Within HSE06+D3, Si2S3Se (space group Cm) is found to have a computed max. energy gap near EF of 3.788 eV and a computed electronic gap between occupied and empty levels of 3.788 eV.
Within HSEsol, the Te_Zn defect in Zn2PN3 (space group Cm) (1 of 12 replaced) is found to have a computed max. energy gap near EF of 2.447 eV and a computed electronic gap between occupied and empty levels of 2.447 eV. Experimentally, undoped Zn2PN3 (Cmc21) has a band gap of 3.8 eV (powder, 295 K, diffuse reflectance).
The Sb_Zr defect in zirconium oxide (space group Pca21) (1 of 16 replaced) was studied in DD-r²SCANH, where its computed max. energy gap near EF equals 2.451 eV, its computed electronic gap between occupied and empty levels equals 1.970 eV, its total magnetic moment per cell equals 1 μB and its largest local spin magnetic moment μ_spin equals 0.205 μB. In the lab, undoped ZrO2 (phase not stated) shows a band gap of 5.68 eV.
MgCd5Se6 (space group R3) was studied in HSE, where its computed max. energy gap near EF equals 1.887 eV and its computed electronic gap between occupied and empty levels equals 1.887 eV.